Simulation summary

| crystal | space group | system | method | remark | result |
|---|---|---|---|---|---|
| TiPtAl | P63/mmc | - | r2SCAN | - | magnetization M 0.00 μ_B/atom |
| Na2HfCl6 | C2/m | - | HSE06 | - | calculated Eg (direct) 1.55 eV |
| crystal of CuGaS2 with beryllium doping of 10^18.5 per cm³, thermally annealed at 375 °C following 675 °C growth at anion share 1 and copper share 1 under hydrogen at 10^−1.5 bar | - | - | VASP (PBEsol with hybrid band edges) | hydrogen from H2 or its compound with the anion, whichever gives it the lower chemical potential | log₁₀ of the valence-band hole concentration in cm⁻³ 16.71; log₁₀(compensating charge density/cm⁻³) 18.81; chemical-potential supersaturation -0.316 eV |
| MgZn2(CO3)3 | C2/c | - | r2SCAN+rVV10 | - | magnetization M 0.00 μ_B/atom |
| AFI-structured SiO2 at a temperature of 355 K and a pressure of 1 bar | - | pure-component SF6 | VASP (PBE-D3) | - | isosteric heat qst 38.6 kJ mol⁻¹; diffusion barrier 0.753 RT |
| intermetallic Mg10Pd9Au2 | I4/mmm | - | r2SCAN | - | formation energy -0.68 eV/atom |
| H\|Si5\|Br at +0.5% strain with 20×10¹² holes per cm² | - | - | VASP (PBE, rigid bands) | - | Stark shift of the band gap -125 meV; capacitance equivalent thickness 1.82 nm |
| arsenic-doped ZnTe with a dopant concentration of 10^17.9 cm⁻³, grown at 950 °C and anion share 0.25 | - | - | HSE (33% exact exchange) defect energies in mass action | in holes, at the solubility limit | base-10 logarithm of the doping limit per cm³ 19.65 |
| magnesium-doped InP with a dopant concentration of 10^18 cm⁻³, grown at 1000 °C and anion share 0.25 | - | - | VASP (PBEsol with hybrid band edges) | - | log₁₀ of the valence-band hole concentration in cm⁻³ 17.85; acceptor ionisation energy 0.0331 eV; log₁₀ of the solubility C_sol in cm⁻³ 20.10; chemical-potential supersaturation -0.477 eV |
| palladium phosphide (Pd4P) | P-421c | - | r2SCAN | - | magnetization M 0.00 μ_B/atom |
| La2Sb | I4/mmm | (001) surface | PET-MAD (on structures that it relaxed, not DFT) | - | energy barrier for dissociating gaseous NH3 on the surface from a machine learning force field (MLFF), with structures optimised by the same model 0.37 eV; energy barrier for NH3(ads) dissociation from a machine learning force field (MLFF), with structures optimised by the same model 1.25 eV |
| HfSiS | P4/nmm | (001) surface | learned potential, on a structure that it relaxed and DFT didn't | - | machine-learning force field (MLFF) adsorption energy ΔE_ads of H at a geometry relaxed only with the MLFF 1.18 eV; CH3 adsorption energy from a machine learning potential (structure relaxed with that potential, not DFT) 1.83 eV; MLIP adsorption energy of H relative to that of CH3 (MLIP-relaxed structure, no DFT relaxation) -0.65 eV |
| H3CO–Si(O)–O–Si(O)–Br dimers at +1% strain | - | - | PBE | - | E_strain + E_steric 1.16 eV per dimer |
| lithium neptunium oxide (Li3NpO5) | Cmcm | - | r2SCAN+rVV10 | - | magnetization M 0.00 μ_B/atom |
| NbSeS | R3m | treated as non-magnetic | PBE | - | density 4.91 g/cm^3; E_coh per atom 5.19 eV/atom; N(EF) 1.00 per eV per atom |
| olivine LiCdPO4 | - | - | a hybrid's calculation of manganese's light (HSE06 ΔSCF on r2SCAN+U's structure, scaled to measurement) | - | Mn²⁺ photoluminescence (PL) energy 2.12 eV |